| Compound | Symmetry | Case | observed | Functional | Remark | Theoretical band gap [eV] |
|---|---|---|---|---|---|---|
| Al1 Ga1 N1 P1 | Pmm2 | - | - | rVV10 | - | 0.00 |
| Hg1 Mn1 Se2 | R3m | - | - | PW91 | - | 0.00 |
| Cs2NaAlCl6 | Fm-3m | - | - | HSE06@PBE | - | 5.59 |
| In3Al2BN6 | Cm | - | - | HSE06@PBE | - | 2.02 |
| CdMnTe2 | R3m | - | CdMnTe2 (alloy, F-43m): band gap 2.1 eV (293 K, optical absorption edge) | PBEsol | not the ground state | 0.37 |
| Ba2 In1 Se5 Y1 | Cmc2$_1$ | +1% biaxial strain in the (001) plane, other dimensions held | unstrained Ba2 In1 Se5 Y1 (Cmc21): band gap 2.31 eV (powder, diffuse reflectance) | HSE06@PBE | - | 1.97 |
| Mo1 S2 Se4 Sn2 | P$\bar{3}$m1 | at 4.5 GPa | - | PBE | - | 0.00 |
| Al1 As3 Ga2 | P3m1 | -2.25% biaxial strain in the (0001) plane | - | PBE0@PBE | - | 2.36 |
| cubic perovskite CaHfO3 | Pm-3m | - | - | rSCAN | - | 4.25 |
| Ge1 Si1 V1 | F222 | +0.8% biaxial strain in the (010) plane | - | revPBE | - | 0.00 |
| rutile tin dioxide | - | +3% biaxial strain in the (001) plane, other dimensions held | unstrained SnO2 (P42/mnm): band gap 3.5 eV (approximate) | HSE06@PBE | - | 2.19 |
| Li2PdGa | F-43m | - | - | optB88-vdW | - | 0.00 |
| ordered Na$_{0.5}$Li$_{1.5}$CO$_3$ | C2/m | at 12 GPa | - | PBE+D3 | - | 4.32 |
| Pb3Sn2ZnS6 | P4mm | at 1 GPa | - | PBEsol | - | 0.00 |
| beta-silicon carbide | - | +3.6% uniaxial strain along [110], other dimensions held | unstrained SiC (β, sphalerite, F-43m): band gap 2.3 eV (298 K) | PBEsol+D3(BJ) | - | 0.97 |
| FeOCl-type zirconium nitride chloride | - | - | ZrNCl (R-3m): band gap 2.5 eV | PBE+D3(BJ) | - | 1.84 |
| C1 Nb2 Si1 | Pmmn | at 16 GPa | - | MS2 | - | 0.00 |
| ordered Hf$_{0.75}$Zr$_{0.25}$O$_2$ | Pmm2 | +0.8% biaxial strain in the (100) plane | - | HSE06@PBE | - | 6.36 |
| HfZrO4 | P-4m2 | - | - | GW (G0W0@PBE) | - | 5.85 |
| Co6 Fe2 Ni1 Si3 | I4/mmm | +1% uniaxial strain along [100] | - | PBEsol | - | 0.00 |
| HfO2 | P42/nmc | -2% biaxial strain in the (110) plane | unstrained HfO2 (phase not stated): band gap 5.6 eV | HSE06@PBE | - | 6.39 |
| Ag1 Zr2 | Cmmm | - | - | PBE | - | 0.00 |
| Cu1 Ga2 | P4/mmm | on the lattice of Al2Cu | - | RPBE | - | 0.00 |
| Ge3Si3N8 | C2 | - | - | PBE0@PBE | - | 4.95 |